Simulation summary

crystal  space group  case  measured  theory  remark  result
YCI  C2/m  two-dimensional structure, 2 layers  -  DFT-LDA  -  mean density of states in a window of roughly ±0.2 eV centred on EF 0.256 states/eV per atom
millerite (NiS)  R3m  (11-20) surface, 18.8 Å film  -  optB86b-vdW  -  mean density of states in a window of roughly ±0.2 eV centred on EF 0.442 states/eV per atom
TaW  Cmmm  -  -  DFT (PBEsol)  -  mean density of states in a window of roughly ±0.2 eV centred on EF 0.762 states/eV per atom; average Fermi velocity 6.273 10⁵ m/s
ReMoS4  Pm  -  -  vdW-DF-cx  -  mean density of states in a window of roughly ±0.2 eV centred on EF 0.475 states/eV per atom
CuSe  P4/nmm  sheet, 1 layer  -  PBE+D3(BJ)  -  mean density of states in a window of roughly ±0.2 eV centred on EF 0.634 states/eV per atom
Al2CuAg  P-6m2  -  -  DFT (PBEsol)  -  mean density of states in a window of roughly ±0.2 eV centred on EF 0.253 states/eV per atom; average Fermi velocity 8.490 10⁵ m/s; polycrystalline shear modulus in the Voigt-Reuss-Hill approximation 42.24 GPa; Young's modulus (Voigt–Reuss–Hill average) 112.9 GPa; elastic tensor component C11 165.3 GPa; elastic tensor component C12 88.85 GPa
PtIrGe2  Pmn21  -  -  DFT (PBEsol)  -  mean density of states in a window of roughly ±0.2 eV centred on EF 0.150 states/eV per atom
orthorhombic MnP  Pnma  -  ordered moment 1.3 μB (for Mn)  DFT (PBE)  -  mean density of states in a window of roughly ±0.2 eV centred on EF 0.519 states/eV per atom; spin polarization near the Fermi level -49.69 %; highest spin magnetic moment among all atomic sites 1.434 μ_B
Ti3CN2  P-3m1  -  -  revPBE  -  mean density of states in a window of roughly ±0.2 eV centred on EF 0.376 states/eV per atom
bcc Fe  Im-3m  (001) surface, 4.2 Å film  -  PW91  -  mean density of states in a window of roughly ±0.2 eV centred on EF 1.219 states/eV per atom; spin polarization near the Fermi level -67.27 %; highest spin magnetic moment among all atomic sites 2.919 μ_B
Al3CuNiIr  P4mm  -  -  BLYP  -  mean density of states in a window of roughly ±0.2 eV centred on EF 0.251 states/eV per atom
CuNiCo (010) surface  Imm2  8.8 Å film  -  revPBE  -  mean density of states in a window of roughly ±0.2 eV centred on EF 1.148 states/eV per atom; spin polarization near the Fermi level -75.03 %; highest spin magnetic moment among all atomic sites 1.907 μ_B
Al6AuPtLa2 (010) surface  Cm  6.5 Å film  -  DFT (PBEsol)  doubtful  mean density of states in a window of roughly ±0.2 eV centred on EF 0.678 states/eV per atom
NbWS4  Cm  sheet, 2 layers  -  rev-vdW-DF2  -  mean density of states in a window of roughly ±0.2 eV centred on EF 0.485 states/eV per atom
hcp Pd (10-10) surface  -  18.8 Å film  -  r2SCAN meta-GGA  -  mean density of states in a window of roughly ±0.2 eV centred on EF 2.090 states/eV per atom
Sn2AuCu2Ag (100) surface  I4mm  8.4 Å film  -  DFT (PBE)  doubtful  mean density of states in a window of roughly ±0.2 eV centred on EF 0.405 states/eV per atom
PdNiSi2  -  (010) film, about 11 Å thick (on the ordered crystal's own axes), with Ge for the outermost Si  -  r2SCAN meta-GGA  -  mean density of states in a window of roughly ±0.2 eV centred on EF 0.409 states/eV per atom
WMoSi4  Cmmm  -  -  BLYP  doubtful  mean density of states in a window of roughly ±0.2 eV centred on EF 0.081 states/eV per atom
L12 GaFe3  Pm-3m  -  GaFe3 (Fm-3m): ordered moment 1.5 μB (for Fe, 298 K, site A)  DFT (PBE)  -  mean density of states in a window of roughly ±0.2 eV centred on EF 0.429 states/eV per atom; average Fermi velocity 2.905 10⁵ m/s; highest spin magnetic moment among all atomic sites 2.431 μ_B
B2 RuAl  Pm-3m  (110) surface, 8.5 Å film  -  r2SCAN meta-GGA  -  mean density of states in a window of roughly ±0.2 eV centred on EF 0.818 states/eV per atom
Rh  -  (111) film, about 11 Å thick  -  DFT-LDA  -  mean density of states in a window of roughly ±0.2 eV centred on EF 1.542 states/eV per atom
AlSb  R-3m  two-dimensional structure, 1 layer  -  rev-vdW-DF2  -  mean density of states in a window of roughly ±0.2 eV centred on EF 0.473 states/eV per atom
B2 RuSc (110) surface  Pm-3m  9.1 Å film  -  DFT (PBEsol)  -  mean density of states in a window of roughly ±0.2 eV centred on EF 0.989 states/eV per atom
α-Zr (10-11) surface  -  12.1 Å film  -  DFT (PBE)  -  mean density of states in a window of roughly ±0.2 eV centred on EF 1.408 states/eV per atom